Sn3TaS8 (space group P-3m1), neutral Ta antisite on the Sn site (site 1 of 2), vs. pure elements, 36 atoms/cell; DFT-LDA (remark: doubtful: it includes the strain energy of another functional's geometry); formation energy E_f -1.78 eV
Cu3BeS4 (space group P-43m); r2SCAN meta-GGA; theoretical density 4.125 g/cm^3; average nearest-neighbor distance ⟨dNN⟩ 2.147 Å; a-axis lattice constant 5.092 Å; mean Be–neighbor distance (4 nearest neighbors) 2.088 Å; mean Cu–neighbor distance (4 nearest neighbors) 2.246 Å
Sn4CoFe(100) (space group I422), slab thickness = 6.3 Å; DFT (PBEsol); surface formation energy 0.93 J m⁻²
VHf (space group Pm-3m); DFT-LDA (remark: doubtful: it includes the strain energy of another functional's geometry); mixing energy relative to V and Hf in the Im-3m structure 219.9 meV atom⁻¹
SnZrHf2Se8 (space group P2/m); rVV10; a-axis lattice constant 6.699 Å; lattice parameter b 3.819 Å; c 12.35 Å
Nb2Cu3O8 (space group P-1); r2SCANh (remark: not the ground state); computed E_LUMO − E_HOMO 2.179 eV; maximum spin magnetic moment on a single atom 0.735 μ_B [measured: ordered moment = 0.89 μB (for Cu, the larger of two copper sites' moments, at 1.6 K, by neutron diffraction, on a powder)]
Rh2Lu Laves phase, Pt substituting for Rh, 1 out of 16; HSE06 hybrid DFT (remark: doubtful: it includes the strain energy of another functional's geometry); energy of substitution -0.55 eV
Cd8S3Se5 (space group P3m1), Sb substituting for Se (site 2 of 5), 1 in 15; r2SCAN meta-GGA (remark: doubtful: the moment doesn't fit the electron count, so bands are partly filled on this k-mesh); total spin magnetic moment of the cell 0.556 μ_B; maximum spin magnetic moment on a single atom 0.170 μ_B
CuNi3(110) (space group P4/mmm), slab thickness = 5.2 Å; r2SCAN+rVV10; surface formation energy 2.71 J m⁻²
Bi2S2Se(100) (space group Immm), slab thickness = 12.2 Å; HSE06 hybrid DFT; IP 5.61 eV
τ4-Al3FeSi2 (space group Pbcn), Ni substituting for Fe, 1 out of 4; DFT (PBEsol) (remark: doubtful); energy of substitution 0.51 eV
Ta2Ti (space group P63/mmc); LAK; near-Fermi-level density of states (DOS, window half-width ≈ 0.4 eV) 1.058 states/eV per atom